Compound  Symmetry  Case  experimental value  Functional  Result
Ag2Sc  I4/mmm  -  -  HSE06  formation energy -0.29 eV per atom
cerium hexaboride (CeB6)  Pm-3m  -  bulk modulus = 166 GPa (CaB6 type)  vdW-DF3-opt2  bulk modulus 176 GPa
spinel manganous ferrite  Fd-3m  -  bulk modulus = 185 GPa (spinel)  HSEsol  bulk modulus 185 GPa
defect stannite HgIn2Te4  -  -  electronic permittivity = 8.57 (defect stannite, single crystal, in the basal plane, 300 K, infrared reflectivity)  PBEsol  electronic permittivity 12.6
zinc blende boron monophosphide  F-43m  -  shear modulus = 136 GPa, Young's modulus = 324 GPa, Poisson's ratio = 0.19, C11 = 315 GPa (cubic, single crystal, 298 K), C12 = 100 GPa (293 K)  AM05  isotropic shear modulus 164 GPa; isotropic Young's modulus 371 GPa; isotropic Poisson's ratio 0.132; elastic constant C11 346 GPa; elastic constant C12 79.4 GPa; elastic constant C13 79.4 GPa
NaB3O5  P21/c  -  -  r2SCAN  cohesive energy 6.28 eV per atom
double perovskite Ba2CoO6W  -  -  volume = 13.33 Å³/atom (diffraction)  r2SCAN  volume 13.3 Å³ per atom
fluorite terbium(IV) oxide  Fm-3m  4f electrons in the valence  volume = 11.85 Å³/atom (diffraction)  PBE  volume 12.5 Å³ per atom
yttrium nickel borocarbide (YNi2B2C)  I4/mmm  -  bulk modulus = 200 GPa (298 K, compression under pressure)  PET-OMAD, Reuss's bound at 300 K, on a structure that the potential relaxed and DFT didn't  bulk modulus 185 GPa
α-dititanium trioxide  -  -  a = 5.148, c = 13.636 Å (298 K)  r2SCAN0  lattice constant a 5.189 Å; lattice constant c 13.620 Å
fergusonite lanthanum orthoniobate  -  -  -  r2SCAN+rVV10  formation energy -3.47 eV per atom
K3B6O10Br  R3m  -  volume = 13.08 Å³/atom (293 K, diffraction)  rev-vdW-DF2  volume 13.1 Å³ per atom